Within LDA, tetragonal PbTiO3 [P4mm] is found to have a computed VBM–CBM gap of 1.7 eV.
Within OFR2, orthorhombic MgZn2Al3 [Cmmm] is found to have an average volume per atom of 16 Å3/atom.
trigonal LiInRuH6 [P312] was studied in TASK, where its conduction-band effective mass equals 0.56 m_e.
Within r²SCAN, cubic InSnAs [F-43m] (remark: doubtful; without LO-TO splitting) is found to have an ω_max(Γ) of 82 1/cm.
Within r²SCAN, V4Ni [C2/m] (-1.5% biaxial strain in the (001) plane) (remark: without LO-TO splitting) is found to have an ω_max(Γ) of 301 1/cm.
Within SevenNet-0 (machine-learned potential), tetragonal ScInN2 [P4/nmm] is found to have a formation enthalpy of -0.8 eV/atom.
CO2-I was studied in rSCAN, where its computed minimum direct band gap equals 7.413 eV.
orthorhombic LaGaOSe2 [Pca21] was studied in r2SCAN+D3(BJ)-ATM (remark: doubtful: it includes the strain energy of another functional's geometry), where its formation enthalpy equals -2.1 eV/atom.
monoclinic Cu2ZnSiS2Te2 [C2] (biaxially strained by -0.75% in the (001) plane) was studied in r2SCAN+D4+SOC, where its strain energy per atom equals 0.842 meV atom⁻¹ and its average in-plane stress (σ_xx + σ_yy)/2 (tensile > 0) equals -0.840 GPa.
Within SOGGA, cubic Ca6Mg2C [Fm-3m] is found to have a computed VBM–CBM gap of 0.0 eV.
Within r²SCAN, hexagonal ZrOsSi [P-62m] is found to have a formation enthalpy of -0.9 eV/atom.
Within PET-OMAD-S (machine-learned potential), hexagonal Zr5MoC2N4 [P-6m2] is found to have a C44 of 112.2 GPa, a Poisson's ratio (Voigt–Reuss–Hill average) of 0.264, a polycrystalline longitudinal sound velocity of 7.359 km s⁻¹, a shear sound speed (polycrystalline) of 4.169 km s⁻¹ and a Debye temperature (elastic) of 608.5 K.
Within GGA-PBEsol, Ca2YLuCo4Ge4 [C2/m] is found to have an average DOS within approximately ±0.4 eV of the Fermi level of 0.784 states/eV per atom and a highest Γ-point phonon frequency of the simulation cell of 255.3 1/cm.
Within LDA, V2CoC [R3m] is found to have an average DOS within approximately ±0.2 eV of the Fermi level of 0.927 states/eV per atom, a Fermi-surface average of v_F of 2.105 10⁵ m/s, a spin polarization around the Fermi energy of -6.65 % and a max. atomic spin moment m_s of 0.397 μ_B.
Within optB86b-vdW, orthorhombic PdSb2 [Pnnm] is found to have an average volume per atom of 24 Å3/atom. Measurements on PdSb2 (Pa-3) find a volume of 22.45 Å³/atom (diffraction).
trigonal RbLiTeBr6 [P312] (fixed RbLiTeCl6 cell) was studied in GGA-PBEsol, where its min. optical phonon freq. at Γ (imag. as negative) equals 26.20 1/cm, its average high-frequency dielectric constant equals 4.322, its n_∞ (orientational average) equals 2.079 and its birefringence (n_e − n_o) equals -0.249.